## zincblende aluminium antimonide
r2SCAN meta-GGA results
volume: 29.5 Å³ per atom
experimental value: volume 28.86 Å³/atom (diffraction)

## Ca2 Hg7 (P-3m1)
r2SCAN meta-GGA results
K0: 41 GPa

## Ac1 Ca1 Hg2 (Fm-3m)
r2SCAN meta-GGA results
volume: 30.0 Å³ per atom

## Mn2 Mo1 P12 (C2/c)
r2SCAN+rVV10 results
elongation of the Wulff polyhedron: 1
flatness of the crystal's equilibrium form: 1.13
Wulff area ratio A_{hkl}/A_total for the dominant form: 22 %
area-weighted mean surface energy from the Wulff construction: 1.69 J m-2
formation energy E_f of 5 nm NPs: -0.188 eV/atom
sphericity Ψ of the equilibrium particle shape: 0.938

## Ir3 La6 Te1 (P21/m)
r2SCAN+rVV10, for its lowest face results
specific surface energy: 0.69 J m-2
electron work function: 2.96 eV

## gamma-indium(II) selenide(0001) surface
the study of adsorption in HSE06+D4 (starting from r2SCAN+rVV10's structures) results
HSE06+D4 adsorption energy of carbon: 7.02 eV

## As1 Ir6 O36 Y17 (P1)
r2SCANh results
computed band gap with SOC: 3.00 eV
mass density: 6.89 g/cc
energy relative to competing phases: 99 meV per atom

## Ge64 Pd1 (R-3m), interstitial H atom (H_{i})
r2SCAN meta-GGA results
Eb of one added H atom: -1.11 eV
volume change on inserting one H atom: 2.2 Å3
net cell magnetic moment change ΔM for one added H atom: 0.53 μ_B

## NdLuO3 (Pnma)
HSE06 hybrid DFT results
remark: without spin-orbit coupling
smallest HSE06 direct gap between the first and second conduction bands near the band edge (up to 5 eV): 0.55 eV

## In2 Se4 Te1 (I4/m)
HSE06 with spin-orbit coupling results
computed electronic band gap: 2.04 eV

## L21 ScCu2Al
r2SCAN meta-GGA results
volume: 14.6 Å³ per atom

## F48 Ga7 Sb1 Ti8 (P-1)
r2SCAN+U results
ΔEf: -3.25 eV/atom

## MgIrGe (Pnma)
r2SCAN meta-GGA results
modulus of rigidity: 50 GPa
elastic modulus: 134 GPa

## Cu3 La2 Zn2 (Cmcm)
r2SCAN meta-GGA results
rms group velocity of electrons at the Fermi energy: 3.66 10⁵ m/s
ωp (E ∥ a): 3.96 eV
plasma frequency for light polarized along b: 3.04 eV
Drude plasma frequency for E ∥ c: 3.15 eV

## rock-salt ScP (Fm-3m)
r2SCAN meta-GGA results
phonon-limited resistivity at 300 K along the most conductive direction (r2SCAN): 15.92 μΩ-cm
ρ_max/ρ_min over crystal directions in r2SCAN: 1.00
Ziman resistivity ρe-ph at T = 77 K (r²SCAN): 0.88 μΩ-cm
temperature coefficient of resistivity (TCR) due to electron-phonon scattering at 300 K, calculated with r2SCAN: 0.434 % per K
Drude momentum relaxation time at T = 300 K calculated with r²SCAN: 42.2 fs
r2SCAN plasma frequency: 2.70 eV

## Zr3Sb (I-4), (110) surface
r2SCAN meta-GGA results
surface energy: 1.45 J m-2